Co1 Ga5 Hf1 [P4/mmm, tetragonal], at the lattice parameters of YCoGa5 by DFT (PBE) → calculated band gap 0.0 eV
Se5 Sn4 Zn1 [I4/mmm, tetragonal], pressure: 1.5 GPa by DFT (r2SCAN) (remark: doubtful) → DOS near E_F (about ±0.2 eV) 0.066 states/eV per atom
N2 Sr2 Zn1 [I4/mmm, tetragonal], biaxially strained by +2% in the (100) plane by DFT (PBEsol) (remark: doubtful) → m_h* (harmonic average over directions) 0.737 m0
LiInO2 [I41/amd], -2.4% biaxial strain in the (001) plane by RPBE → CBM effective mass 0.25 m0
Mn3 Te4 Zn1 [P-43m, cubic], at the lattice parameters of ZnCd3Te4 by hybrid DFT (HSE06) → magnetic moment 1.9 μB/atom
Ba1 Cl1 F1 [F-43m, cubic] by DFT-LDA → density ρ 4.197 g/cm3, ⟨d_NN⟩ 2.910 Å, lattice parameter a 6.720 Å, ⟨d⟩ from the Ba site to its 8 NNs 2.910 Å [lab value: Ba1 Cl1 F1 (phase not stated): density = 4.51 g/cm³ (291 K, tetragonal)]
rock-salt magnesium telluride, initialized in the P3221 phase by DFT (PBE) → calculated band gap 0.5 eV [lab value: MgTe (F-43m): band gap = 3.6 eV]
Ge1 Hf1 Si1 Ti1 [Pmm2, orthorhombic] by PET-OMAD-S (machine-learned potential) (remark: without LO-TO splitting) → highest-frequency Γ mode without LO–TO splitting 355 1/cm
Ba1 Ni2 P2 [I4/mmm, tetragonal], biaxially strained by -1% in the (001) plane by DFT-LDA → calculated band gap 0.0 eV [lab value: unstrained Ba1 Ni2 P2 (122 type, I4/mmm): band gap = 0 eV (a metal, no gap)]
CdCl2-type nickelous chloride [R-3m, rhombohedral] by DFT-LDA → calculated band gap 0.4 eV [lab value: band gap = 4.7 eV]
Si6 Ta1 Ti1 W1 [P2, monoclinic], +1.5% strain applied along the [001] axis by PET-OMat-S (machine-learned potential) → atomic volume 14 Å³/atom
B1 In1 P2 [R3m, rhombohedral], biaxially strained by -3% in the (10-10) plane by DFT (PBE) → lattice parameter a 3.740 Å, c-axis lattice parameter 36.60 Å, density ρ 4.346 g/cm3, ⟨d_NN⟩ 2.138 Å, distance from indium to the closest atom in its first coordination shell 2.421 Å, longest center-to-vertex distance in the In coordination polyhedron 2.486 Å
Mo3 Se4 Te4 V1 [Cm, monoclinic], -0.5% strain applied along the [100] axis by r2SCAN+rVV10 → DOS near E_F (about ±0.4 eV) 0.429 states/eV per atom, total energy per atom referenced to zero strain 0.102 meV/atom, longitudinal stress in uniaxial tension (+) or compression (−) -0.194 GPa
Li2 O6 W1 Zr1 [P4/m, tetragonal] by PBE+U (remark: doubtful) → CBM effective mass 0.66 m0
N2 Ru1 Zr1 [R-3m, rhombohedral] by BLYP (remark: without LO-TO splitting) → highest-frequency Γ mode without LO–TO splitting 547 1/cm
VTaO4 [P-4m2] by DFT (PBE) → density ρ 8.006 g/cm3, ⟨d_NN⟩ 1.994 Å, lattice parameter a 3.463 Å, c-axis lattice parameter 5.116 Å, ⟨d⟩ from the V site to its 4 NNs 2.014 Å
Cu [Fm-3m], +3% uniaxial strain along [111], other dimensions held by DFT (r2SCAN) → D(E_F) 0.288 states/eV per atom, ⟨v_F⟩ 11.45 10⁵ m/s, total energy per atom referenced to zero strain 7.954 meV/atom, longitudinal stress in uniaxial tension (+) or compression (−) 7.143 GPa
La1 Pd3 Se4 [Pm-3n, cubic], (110)-plane biaxial strain: +1.5%, cell clamped out of plane by DFT (PBE) → calculated band gap 0.0 eV
B2 Co1 Mn1 [Pmn2_1, orthorhombic], -0.5% strain applied along the [100] axis by PET-OMat-S (machine-learned potential) → atomic volume 8 Å³/atom
Heusler FeCo2In, +2% strain applied along the [111] axis by DFT (PBE) (remark: doubtful) → DOS near E_F (about ±0.2 eV) 0.358 states/eV per atom, spin polarisation near the Fermi level 15.05 %
Co1 Ni4 Si10 [I4/m, tetragonal], (001)-plane biaxial strain: +2%, cell clamped out of plane by DFT (PBEsol) → DOS near E_F (about ±0.4 eV) 0.255 states/eV per atom, mean in-plane normal stress in the tension-positive convention 6.527 GPa
Rb4VS4 [P-43m], +2% biaxial strain in the (110) plane, other dimensions held by MACE-MPA-0 (machine-learned potential) → total energy per atom referenced to zero strain 1.388 meV/atom, mean in-plane normal stress in the tension-positive convention 0.323 GPa
S3 Te1 W2 [Imm2, orthorhombic], biaxially strained by +1.2% in the (010) plane by PBE+D3(BJ) → lattice parameter a 3.274 Å, unit-cell edge length b 25.71 Å, c-axis lattice parameter 5.627 Å, density ρ 8.295 g/cm3, ⟨d_NN⟩ 2.465 Å, distance from tungsten to the closest atom in its first coordination shell 2.399 Å
HoCrTeO6 [P-31c] by PBE+U → lattice parameter a 5.181 Å, c-axis lattice parameter 9.746 Å
tetragonal PbTiO3 [P4mm], +2% biaxial strain in the (001) plane by DFT (PBE) → lattice strain perpendicular to the (001) planes -4.825 %
S3 Se1 Sn1 Zr1 [P3m1, trigonal], biaxially strained by -3.6% in the (0001) plane by PBE+D3(BJ) → total energy per atom referenced to zero strain 30.17 meV/atom, mean in-plane normal stress in the tension-positive convention -5.832 GPa
Mo1 Se3 Te1 W1 [P3m1, trigonal], -1.6% strain applied along the [0001] axis by PET-OMAD-S+D3(BJ) (machine-learned potential) → total energy per atom referenced to zero strain 1.376 meV/atom, longitudinal stress in uniaxial tension (+) or compression (−) -1.508 GPa
N7 Sc6 Y1 [C2/m, monoclinic], (010)-plane biaxial strain: +2%, cell clamped out of plane by TPSS (remark: doubtful: so small a gap may close between the k-points) → calculated band gap 0.0 eV
Al1 Ga1 N2 [Cm, monoclinic], +0.5% strain applied along the [010] axis by DFT (PBEsol) → CBM effective mass 0.25 m0
ZrTi3S8 [C222], -1.5% biaxial strain in the (001) plane by DFT (r2SCAN) → longest center-to-vertex distance in the Zr coordination polyhedron 2.518 Å, lattice strain perpendicular to the (001) planes 1.101 %
Cd1 S1 Se1 Zn1 [Pmc2_1, orthorhombic], +2.4% strain along the [010] axis, no transverse cell relaxation by DFT (PBEsol) (remark: doubtful) → average ε_∞ 7.052, mean long-wavelength refractive index 2.655
BaSrTi2O6 (BST 50/50) [I4mm, tetragonal], biaxially strained by -2.4% in the (001) plane by DFT (PBEsol) (remark: doubtful) → m_h* (harmonic average over directions) 1.209 m0